| compound | symmetry | functional | remark | formation energy per atom [eV atom⁻¹] | observed |
|---|---|---|---|---|---|
| PbSi3C3Sn | P3m1 | DFT (PBEsol) | - | 0.42 | - |
| WMoO₆ | #99 | AM05 | doubtful: it includes the strain energy of another functional's geometry | -2.11 | - |
| NaTl-type LiZn | #227 | MACE-MPA-0 (machine-learned potential) | - | -0.22 | - |
| ZrHfSiGe | #25 | DFT (PBEsol) | - | -0.60 | - |
| Ga₅PAs₄ | #160 | r2SCAN+D3(BJ) | doubtful: it includes the strain energy of another functional's geometry | -0.45 | - |
| AsGaAl₂N₄ | #111 | SevenNet-l3i5 (machine-learned potential) | - | -0.52 | - |
| CoPtNi6 | P4/mmm | WC | doubtful: it includes the strain energy of another functional's geometry | -0.01 | - |
| HfSi₅N₈ | #6 | SevenNet-l3i5 (machine-learned potential) | - | -1.09 | - |
| LaAu | #221 | DFT (PBEsol) | - | -0.74 | - |
| NiAs-type MoN | #194 | MACE-MPA-0 (machine-learned potential) | - | -0.38 | MoN (phase not stated): formation enthalpy -70 kJ/mol, or -0.363 eV/atom |
| V₆Mn₂Fe₉B₅ | #8 | DFT (PBE) | - | -0.25 | - |
| AuCu₃Sn₄ | #12 | PET-OMAD-S (machine-learned potential) | - | -0.10 | - |
| NiGe | #216 | DFT (PBE) | - | 0.27 | - |
| MoPAs | Cm | SevenNet-0 (machine-learned potential) | - | -0.44 | - |
| MnFeCo₆ | #123 | r2SCAN meta-GGA | doubtful: it includes the strain energy of another functional's geometry | 0.15 | - |
| TiNb₂N₃ | #123 | WC | doubtful: it includes the strain energy of another functional's geometry | -1.41 | - |
| L21 NbRu₂Al | - | DFT (PBE) | - | -0.65 | - |
| HfMoSi | #62 | MACE-MPA-0 (machine-learned potential) | - | -0.72 | - |
| Al₃SbAs₂ | #44 | DFT (PBEsol) | - | -0.32 | - |
| PtNiGeSi | #6 | AM05 | doubtful: it includes the strain energy of another functional's geometry | -0.56 | - |
| ilmenite-type MgTiO₃ | - | SevenNet-l3i5 (machine-learned potential) | - | -2.96 | formation enthalpy -1570 kJ/mol (298 K, Kubaschewski's thermochemical tables) |
| AuAsF₄ | #65 | DFT (PBEsol) | - | -1.24 | - |
| MoSeTe | #164 | PBE+D3(BJ) | - | -0.45 | - |
| GeSiO₄ | #51 | r2SCAN meta-GGA | - | -2.33 | - |